Simulation summary

Ti5W (P-1) was studied in GGA-PBEsol, where its volume equals 16.3 Å³ per atom.
MgPb3SnS5 (R3m, #160) was studied in HSE, where its volume equals 24.3 Å³ per atom.
Within PET-OMAD-S (machine-learned potential), InGa2Al3As4Sb2 (Cm, #8) is found to have a volume of 25.6 Å³ per atom.
ordered InAs0.25P0.75 (Cm, #8) was studied in GGA-PBEsol, where its volume equals 26.1 Å³ per atom.
antiperovskite tetramanganese nitride (+0.5% axial strain in the [001] direction) was studied in HSE, where its volume equals 13.6 Å³ per atom. When unstrained Mn4N (Pm-3m) is measured, the volume is 11.57 Å³/atom (diffraction).
LaY2Cu (P4/mmm) was studied in vdW-DF2, where its volume equals 29.4 Å³ per atom.
Within r²SCAN, ordered Si0.5Ge0.5 (Imm2, #44) (under biaxial strain of -1.6% in the (001) plane) is found to have a volume of 22.0 Å³ per atom.
Within GGA-PBEsol, TiNb2Mo3 (Cmm2, #35) (under biaxial strain of +2.4% in the (100) plane) is found to have a volume of 16.6 Å³ per atom.
Sn2GeSi9 (P3m1) was studied in r2SCAN-L, where its volume equals 22.4 Å³ per atom.
Within BEEF-vdW, Ti2Ni2Cu2InAl (P-4m2) is found to have a volume of 14.2 Å³ per atom.
Within rSCAN, CsRbCaCl4 (I4mm, #107) is found to have a volume of 34.5 Å³ per atom.
Within SOGGA11, SrMg2PtGa (I4mm, #107) is found to have a volume of 24.6 Å³ per atom.
Within r2SCAN+SOC, Sc2Zr2CoNiZn2 (I4mm, #107) is found to have a volume of 17.1 Å³ per atom.
Within r2SCAN+D3(BJ), TiSn2S3Se3 (P3m1, #156) is found to have a volume of 23.3 Å³ per atom.
ScPdNi4 (F-43m, #216) was studied in GGA-PBEsol, where its volume equals 12.4 Å³ per atom.
LuMoN3 (Ama2, #40) was studied in r2SCAN+rVV10, where its volume equals 13.9 Å³ per atom.
Within r²SCAN, SrCa2Bi2 (P-3m1, #164) is found to have a volume of 38.2 Å³ per atom.
hexagonal tricobalt nitride (+0.75% axial strain in the [0001] direction) was studied in MACE-MPA-0 (machine-learned potential), where its volume equals 9.5 Å³ per atom.
Sn2GePb5 (R3m, #160) was studied in r²SCAN, where its volume equals 37.7 Å³ per atom.
Cu2GaAlO4 (Pnnm) was studied in r²SCAN, where its volume equals 10.4 Å³ per atom.
Within r2SCAN+rVV10, TiTa2Ru (Immm, #71) is found to have a volume of 16.2 Å³ per atom.
In2Ga2N3As (Pmm2) (+2.4% biaxial strain in the (010) plane) was studied in PET-OMAD-S (machine-learned potential), where its volume equals 16.2 Å³ per atom.
Within MACE-MPA-0 (machine-learned potential), Ti3C2N (P-3m1, #164) is found to have a volume of 10.0 Å³ per atom.
Within CHGNet 0.3.0 (machine-learned potential), BaCoCu2O4 (P4/mmm) is found to have a volume of 15.2 Å³ per atom.
Within HISS, WTaRuNi (Pmmm, #47) is found to have a volume of 14.1 Å³ per atom.
Pt2PdAu3 (P-3m1, #164) was studied in GGA-PBEsol, where its volume equals 15.9 Å³ per atom.
Hf2Ti2GeSi (P4mm, #99) was studied in HSE, where its volume equals 17.4 Å³ per atom.
TaHfWMo (F-43m, #216) was studied in GGA-PBEsol, where its volume equals 17.0 Å³ per atom.
LuHfGe4 (Pm) was studied in PET-OMAD-S (machine-learned potential), where its volume equals 18.4 Å³ per atom.
ScTiP2 (P4/mmm, #123) was studied in HSE, where its volume equals 16.7 Å³ per atom.
Within N12, CdAc2O4 (I4/mmm, #139) is found to have a volume of 16.5 Å³ per atom.
Ti4N3 (Cmmm, #65) was studied in HSE, where its volume equals 10.5 Å³ per atom.